Simulation summary

| compound | space group | case | method | remark | result | experiment |
|---|---|---|---|---|---|---|
| Ga4AlB3As8 | Pmm2 | - | r2SCAN0 | - | calculated lowest direct band-gap energy E_dir 1.849 eV | - |
| monoclinic Ag₃BiGa₂Se₆ | C2/m, no. 12 | keeping the Ag₃InGa₂Se₆ lattice | DFT (r2SCAN) | - | density of electronic states g(E) within roughly 0.4 eV on either side of the Fermi level 0.093 states/eV per atom | - |
| BaMg2P2O8 | P-3 | -1% biaxial strain in the (0001) plane | hybrid DFT (HSE06) | - | calculated lowest direct band-gap energy E_dir 6.738 eV; E_strained − E_unstrained 1.369 meV per atom; mean in-plane normal stress in the tension-positive convention -1.181 GPa | - |
| AlN | F-43m | at 9 GPa | DFT (r2SCAN) | - | V/N 10 Å^3/atom | AlN (P63mc) at ambient pressure: volume 10.43 Å³/atom (diffraction) |
| tetragonal FeMn₂Sn | P4/mmm, no. 123 | keeping the Mn₂FeGe lattice | DFT (PBEsol) | - | density of electronic states g(E) within roughly 0.2 eV on either side of the Fermi level 0.649 states/eV per atom; average band velocity magnitude at EF 2.926 10⁵ m/s; spin polarization ratio near the Fermi energy 23.20 %; maximum atom-resolved spin moment 1.919 Bohr magnetons; magnetocrystalline anisotropy energy (positive for an easy axis) 0.048 meV per atom; magnetocrystalline anisotropy energy density (positive for an easy axis) 0.662 MJ/m³ | - |
| orthorhombic CaGa₆Ni₂Pd₂ | Amm2, no. 38 | - | DFT (PBEsol) | - | density of electronic states g(E) within roughly 0.4 eV on either side of the Fermi level 0.378 states/eV per atom | - |
| orthorhombic S₃SeSnV | Ima2, no. 46 | ε_biax = +2% in the (001) plane | DFT (r2SCAN) | - | net magnetization 0.2 μB/atom | - |
| NpSe | Pm-3m | - | MACE-MPA-0 (machine-learned potential) | - | longitudinal sound velocity vl (polycrystalline) 3.368 km s⁻¹; transverse acoustic velocity vT in polycrystalline form 1.700 km s⁻¹; ΘD (elastic) 202.5 K | - |
| trigonal C₂Cu₂N₂OSe | P3m1, no. 156 | - | DFT (r2SCAN) | - | crystallographic density Dx 3.331 g cm⁻³; mean nearest-neighbor separation 1.431 Å; cell parameter a 3.811 Å; cell parameter along the c axis 21.73 Å; d_avg (O site to first-shell neighbours) 1.255 Å | - |
| tetragonal zirconium germanate | P4/nbm, no. 125 | ε_biax = +2% in the (001) plane | hybrid DFT (HSE06) | - | conduction-band effective mass 1.53 mₑ | - |
| monoclinic Pt₆SiSr₂ | C2/m, no. 12 | - | DFT (PBEsol) | - | density of electronic states g(E) within roughly 0.2 eV on either side of the Fermi level 0.337 states/eV per atom | - |
| orthorhombic aluminum niobate | Cmcm, no. 63 | - | RPA@r2SCAN | - | E_form -2.9 eV/atom | - |
| monoclinic lithium lutetium fluoride | P2/c, no. 13 | - | AM05 | doubtful: it includes the strain energy of another functional's geometry | relative energy vs. the I41/a polymorph 21.40 meV per atom | - |
| trigonal CsKSb₂Zn₂ | P3̄m1, no. 164 | - | hybrid DFT (HSE06) | - | V/N 34 Å^3/atom | - |
| hexagonal HfSb | P6₃/mmc, no. 194 | - | DFT (r2SCAN) | - | E_form -0.5 eV/atom | - |
| BeMg3S4 | P-43m | - | DFT (PBEsol) | - | VRH Poisson's ratio 0.336; longitudinal sound velocity vl (polycrystalline) 6.760 km s⁻¹; transverse acoustic velocity vT in polycrystalline form 3.358 km s⁻¹; ΘD (elastic) 412.0 K | - |
| rhombohedral IrNi₃Y₂ | R3̄m, no. 166 | - | DFT (r2SCAN) | - | E_form -0.5 eV/atom | - |
| tetragonal AlMo₂Rh | P4/mmm, no. 123 | - | DFT (r2SCAN) | - | E_form -0.2 eV/atom | - |
| orthorhombic CoHfSi | Pnma, no. 62 | under +5.4% shear between [001] and [100] | PET-OMAD-S (machine-learned potential) | - | E_strained − E_unstrained 13.25 meV per atom; σ_shear 5.554 GPa | - |
| tetragonal Nb₂Si₂Ta | P4/mbm, no. 127 | - | MACE-MPA-0 (machine-learned potential) | - | stiffness matrix element C44 160.6 GPa; VRH Poisson's ratio 0.264; longitudinal sound velocity vl (polycrystalline) 6.690 km s⁻¹; transverse acoustic velocity vT in polycrystalline form 3.787 km s⁻¹; ΘD (elastic) 501.1 K | - |
| tetragonal MnNiZn₆ | I4/mmm, no. 139 | - | r2SCAN+rVV10 | - | net magnetization 0.0 μB/atom | - |
| orthorhombic CaCoGe₂Ru | F222, no. 22 | atomic ordering with I4̄m2 symmetry | SevenNet-0 (machine-learned potential) | - | V/N 18 Å^3/atom | - |
| Li2ScAlO4 | R-3m | - | DFT (r2SCAN) | - | E_form -2.9 eV/atom | - |
| 1T-silicon ditelluride | - | uniaxial strain ε = -2.4% along [11̄00] | HSE06+D3(BJ) | - | average band velocity magnitude at EF 5.855 10⁵ m/s; E_strained − E_unstrained 3.090 meV per atom; tension-positive uniaxial stress -1.414 GPa | - |
| Ag3SO4F | P-43m | - | DFT (PBEsol) | - | mh* (harmonic average over directions) 1.328 mₑ; G_Hill 3.93 GPa; Young's modulus (Voigt–Reuss–Hill average) 11.58 GPa; stiffness matrix element C11 81.92 GPa; stiffness matrix element C12 73.20 GPa | - |
| hexagonal Ge₂Ir₃Pt | P6̄m2, no. 187 | - | r2SCAN+rVV10 | doubtful: it includes the strain energy of another functional's geometry | E_form 0.0 eV/atom | - |
| monoclinic K₂S₄SrZn₂ | C2/m, no. 12 | - | MVS | - | mh* (harmonic average over directions) 0.948 mₑ | - |
| CaRhPdGe2 | I-4m2 | - | hybrid DFT (HSE06) | - | softest optical mode frequency at q = 0 (negative if unstable) 126.2 cm⁻¹ | - |
| cubic Pt₃Si | Pm3̄m, no. 221 | - | RPA@PBEsol | doubtful: it includes the strain energy of another functional's geometry | E_form -0.3 eV/atom | Pt3Si (phase not stated): formation enthalpy -211 kJ/mol (298 K) |
| orthorhombic LaOTe | Cmce, no. 64 | ε_biax = +1.5% in the (001) plane | DFT (PBEsol) | - | density of electronic states g(E) within roughly 0.4 eV on either side of the Fermi level 0.231 states/eV per atom; E_strained − E_unstrained 3.867 meV per atom; mean in-plane normal stress in the tension-positive convention 1.838 GPa | - |
| Li2TlAsS4 | I-42m | - | PET-OMat-S (machine-learned potential) | - | stiffness matrix element C44 11.08 GPa; VRH Poisson's ratio 0.311; longitudinal sound velocity vl (polycrystalline) 3.384 km s⁻¹; transverse acoustic velocity vT in polycrystalline form 1.772 km s⁻¹; ΘD (elastic) 206.5 K | - |
| hexagonal GaMo₂Si | P6₃/mmc, no. 194 | - | PET-OMAD-S (machine-learned potential) | without LO-TO splitting | top zone-centre optical mode 452 cm⁻¹ | - |